Computed values

At the DFT-PBEsol level, defect chalcopyrite CdGa2Se4 (I-4) shows a mean electronic relative permittivity of 7.791 and a long-wavelength refractive index (mean over directions) of 2.791. As measured, CdGa2Se4 (I-4) has an electronic permittivity of 6.7 (in the basal plane). At the DFT-PBEsol level, InAgCs2BrCl5 (I4mm) (remark: doubtful) shows a mean electronic relative permittivity of 4.174 and a long-wavelength refractive index (mean over directions) of 2.043. According to DFT-PBEsol, NaLiC2 (Imm2) has a mean electronic relative permittivity of 2.884 and a long-wavelength refractive index (mean over directions) of 1.698. At the DFT-PBEsol level, ordered In0.5Al0.5P (P3m1) shows a mean electronic relative permittivity of 9.380 and a long-wavelength refractive index (mean over directions) of 3.063. In the lab, In0.5Al0.5P (alloy, F-43m) shows a refractive index of 2.9251 (film, at 1735.21 nm, spectroscopic ellipsometry at 1.735 µm). At the DFT-PBE level, zircon-type yttrium orthoarsenate (I41/amd) shows a mean electronic relative permittivity of 3.595, a long-wavelength refractive index (mean over directions) of 1.896 and a birefringence (extraordinary less ordinary index) of 0.143. According to DFT-r2SCAN, K4I3Cl (Im-3m) has a mean electronic relative permittivity of 2.913, a long-wavelength refractive index (mean over directions) of 1.707 and a birefringence (extraordinary less ordinary index) of 0.000. According to DFT-PBEsol, Ag2AlF5 (P4/mmm) has a mean electronic relative permittivity of 2.731 and a long-wavelength refractive index (mean over directions) of 1.653. At the r2SCAN+D3(BJ) level, Na2KSbS4 (I-42m) shows a mean electronic relative permittivity of 4.050, a long-wavelength refractive index (mean over directions) of 2.012 and a birefringence (extraordinary less ordinary index) of -0.010. At the PBE+D3(BJ) level, Sn2S3Se (P21/m) (remark: doubtful) shows a mean electronic relative permittivity of 9.158 and a long-wavelength refractive index (mean over directions) of 3.026. At the DFT-PBEsol level, In2C3N6 (R-3c) shows a mean electronic relative permittivity of 4.176, a long-wavelength refractive index (mean over directions) of 2.043 and a birefringence (extraordinary less ordinary index) of 0.644. According to DFT-PBE, Ca2SnO4 (Pbam) has a mean electronic relative permittivity of 3.958 and a long-wavelength refractive index (mean over directions) of 1.990. At the DFT-r2SCAN level, wurtz-stannite SnCdLi2S4 shows a mean electronic relative permittivity of 4.638 and a long-wavelength refractive index (mean over directions) of 2.154. According to DFT-PBEsol, ordered ZnTe0.25Se0.75 (P-43m) (remark: doubtful) has a mean electronic relative permittivity of 8.151 and a long-wavelength refractive index (mean over directions) of 2.855. According to DFT-PBE, HfSiC2 (P3m1) has a mean electronic relative permittivity of 11.63 and a long-wavelength refractive index (mean over directions) of 3.410. According to DFT-PBEsol, ZnGeHfSnO6 (R3) has a mean electronic relative permittivity of 5.604 and a long-wavelength refractive index (mean over directions) of 2.367. At the DFT-r2SCAN level, ZnGeN2 (P21/c) shows a mean electronic relative permittivity of 5.364 and a long-wavelength refractive index (mean over directions) of 2.316. When ZnGeN2 (alloy, P63mc) is measured, the refractive index is 2.35 (film, at 632.8 nm, rutile prism coupling). At the DFT-PBE level, In2AlBO6 (R32) shows a mean electronic relative permittivity of 3.924, a long-wavelength refractive index (mean over directions) of 1.981 and a birefringence (extraordinary less ordinary index) of -0.078. According to DFT-PBEsol, Na3OCl (Pm-3m) has a mean electronic relative permittivity of 2.933, a long-wavelength refractive index (mean over directions) of 1.712 and a birefringence (extraordinary less ordinary index) of 0.000. According to DFT-r2SCAN, ordered AlAs0.5P0.5 (P-4m2) has a mean electronic relative permittivity of 7.754 and a long-wavelength refractive index (mean over directions) of 2.785. At the DFT-PBE level, InF3 (R-3c) shows a mean electronic relative permittivity of 2.257, a long-wavelength refractive index (mean over directions) of 1.502 and a birefringence (extraordinary less ordinary index) of 0.010. Measurements on it find a refractive index of 1.453 (at 589 nm). According to DFT-PBE, Mg3CaF8 (Immm) has a mean electronic relative permittivity of 2.037 and a long-wavelength refractive index (mean over directions) of 1.427. According to DFT-PBEsol, B2PN (Cm) has a mean electronic relative permittivity of 7.867 and a long-wavelength refractive index (mean over directions) of 2.805. At the DFT-PBEsol level, HfGeZrTiO8 (P2) shows a mean electronic relative permittivity of 4.834 and a long-wavelength refractive index (mean over directions) of 2.199. According to DFT-PBEsol, VScSr2O6 (I4/m) has a mean electronic relative permittivity of 6.548.